Computed values

1. Al$_2$CH$_2$ in No. 119: DFT (PBEsol) cell volume per atom 12.7 Å³ per atom
2. LaSrCuTeO$_6$ in No. 216: DFT (PBE) (remark: without LO-TO splitting) highest phonon wavenumber at q = 0 (without LO–TO splitting) 542 cm-1
3. TaLi$_2$SbO$_6$ in No. 83: DFT (PBE) electron effective mass m* 0.35 m_0
4. MoSbI in No. 187: rev-vdW-DF2 density 7.886 g/cm3, mean NN distance 2.792 Å, unit-cell parameter a 3.429 Å, lattice parameter c 14.25 Å, average distance from the Sb site to its 3 nearest neighbors 2.775 Å
5. Ag3Cu3AlSn in Pm, +3.6% biaxial strain in the (001) plane: r2SCAN meta-GGA unit-cell parameter a 4.973 Å, b-axis length 4.571 Å, lattice parameter c 5.632 Å, density 8.561 g/cm3, mean NN distance 2.676 Å, shortest bond length from Ag to its first coordination sphere 2.695 Å
6. Ge$_3$Si in No. 187, +3% uniaxial strain parallel to [0001]: r2SCAN meta-GGA E(ε) − E(0) 9.777 meV atom⁻¹, uniaxial normal stress (compression negative) 4.904 GPa
7. MoNbN$_2$ in No. 164: PET-MAD-S 1.6 (machine-learned potential) ΔH$_f$ -0.83 eV/atom
8. TiFe$_2$BaO$_6$ in No. 146, +1% uniaxial strain parallel to [0001]: DFT (PBEsol) net spin moment 0.00 μB per atom
9. ReZrSe$_4$ in No. 187, uniaxially strained by +2.4% along [11$\bar{2}$0], zero transverse strain: PBE+D3(BJ) mean NN distance 2.607 Å, shortest bond length from Se to its first coordination sphere 2.541 Å, d$_{max}$ from Se to its first coordination shell 2.675 Å
10. MgSr$_2$Ge$_2$O$_7$ melilite: PBE+D3(BJ) theoretical direct band gap 3.907 eV
11. HfZnNa$_2$O$_4$ in No. 12: PBE0 theoretical direct band gap 5.801 eV
12. ZnPbSe$_2$, free-standing 2D crystal, biaxial in-plane strain ε = +1.5%: PET-OMat-S+D3(BJ) (machine-learned potential) (remark: without LO-TO splitting) highest phonon wavenumber at q = 0 (without LO–TO splitting) 231 cm-1
13. NiRuSi$_2$ in No. 4, -1% uniaxial strain parallel to [001]: MACE-MPA-0 (machine-learned potential) (remark: without LO-TO splitting) highest phonon wavenumber at q = 0 (without LO–TO splitting) 376 cm-1
14. wurtzite GaN in No. 186, -0.5% uniaxial strain parallel to [0001]: r2SCAN meta-GGA E(ε) − E(0) 0.341 meV atom⁻¹, uniaxial normal stress (compression negative) -1.697 GPa
15. AlB$_5$N$_3$P$_3$ in No. 5: PET-OMat-S+D3(BJ) (machine-learned potential) ΔH$_f$ -0.34 eV/atom
16. Pb2BiNbO6 in P4/mmm: MS2 (remark: doubtful: it includes the strain energy of another functional's geometry) ΔH$_f$ -1.48 eV/atom
17. AlInSe$_3$ in No. 8, with the lattice vectors of InAlS$_3$: PBE+D3(BJ) DOS near E$_F$ (about ±0.2 eV) 0.155 states/eV per atom
18. Al$_9$CuAgIr in No. 99: DFT (PBEsol) DOS near E$_F$ (about ±0.4 eV) 0.343 states/eV per atom
19. Janus SnSSe in No. 156: HSE06 hybrid DFT theoretical direct band gap 2.224 eV
20. RuCo3Si4 in R3, -1% biaxial strain in the (0001) plane: DFT (PBEsol) net spin moment 0.10 μB per atom
21. PdAuBi8 in C222, -0.75% uniaxial strain along [010]: DFT (PBE) DOS near E$_F$ (about ±0.2 eV) 0.558 states/eV per atom
22. cubic CsO4Cl in F-43m, -0.5% uniaxial strain along [110]: DFT-LDA (remark: doubtful) hole effective mass m$_h$* harmonically averaged over directions 2.614 m_0
23. Ru5Si3 in Pbam, +2.4% uniaxial strain along [001], other dimensions held: DFT-LDA (remark: doubtful) DOS near E$_F$ (about ±0.4 eV) 0.733 states/eV per atom
24. Ni$_2$Pd$_4$Si$_3$ in No. 38: DFT (PBE) DOS near E$_F$ (about ±0.2 eV) 0.229 states/eV per atom
25. CrOBr, free-standing 2D crystal, biaxial in-plane strain ε = -1.5%: DFT (PBEsol) electron effective mass m* 0.88 m_0
26. HfCdZnGeO$_6$ in No. 146, (0001) biaxial strain, ε = +2.25%: DFT (PBE) cell volume per atom 11.7 Å³ per atom
27. HfAl$_2$BaO$_6$ in No. 123, P = 10 GPa: DFT (PBEsol) volume strain ε$_V$ -4.384 %
28. VP$_2$O$_7$ in No. 4, (100) biaxial strain, ε = -2.4%: DFT (PBE) unit-cell parameter a 4.922 Å, b-axis length 7.916 Å, lattice parameter c 6.719 Å, density 2.959 g/cm3, mean NN distance 1.569 Å, shortest bond length from P to its first coordination sphere 1.517 Å [observed: VP2O7 (P21): a = 4.772, b = 7.871, c = 6.862 Å (powder, diffraction, on the paper's own axes)]
29. SnGe$_2$SiO$_8$ in No. 5: rigid-ion Morse (force field) bulk modulus 8 GPa
30. Sn$_3$AgAu$_2$ in No. 164: r²SCAN+SOC (remark: doubtful: it includes the strain energy of another functional's geometry) ΔH$_f$ -0.08 eV/atom
31. NbSrO$_2$Se in No. 123: DFT-LDA theoretical band gap E$_g$ 0.00 eV
32. VOTe in Pmn21: r²SCAN+rVV10 net spin moment 0.65 μB per atom